Simulation summary

MnZn5O6 [P3m1], -1.5% uniaxial strain along [11-20]
functional: rigid-ion Morse (force field)
E(ε) − E(0): 0.830 meV atom⁻¹
tension-positive uniaxial stress: -1.503 GPa

B2Ho2Mn13Nd [C222]
functional: PBE
E_f: -0.01 eV/atom

Cu2O24P6TeTi3 [R3]
functional: r2SCAN
volume: 12.7 A^3/atom

F2Zn [Fm-3m]
functional: PBE
volume: 10.9 A^3/atom
observed: F2Zn (P42/mnm): volume = 11.55 Å³/atom (diffraction)

Ge5Si [P-3m1]
functional: PW91
bulk elastic modulus: 62 GPa

ordered Hg0.5Zn0.5S [P4/mmm]
functional: PBEsol
density of states N(E) averaged over approximately EF ± 0.2 eV: 0.271 states/eV per atom
average Fermi velocity: 6.714 10⁵ m/s

O2Si [Cmce], +1.5% [010] uniaxial strain, lateral dimensions fixed
functional: PBEsol
avg. NN distance rNN: 1.614 Å
shortest center-to-vertex distance in the O coordination polyhedron: 1.611 Å
distance from oxygen to the furthest atom in its first coordination sphere: 1.621 Å

Cd3Hg3MgTe7 [R3m]
functional: RPBE
conduction-band effective mass: 0.04 m0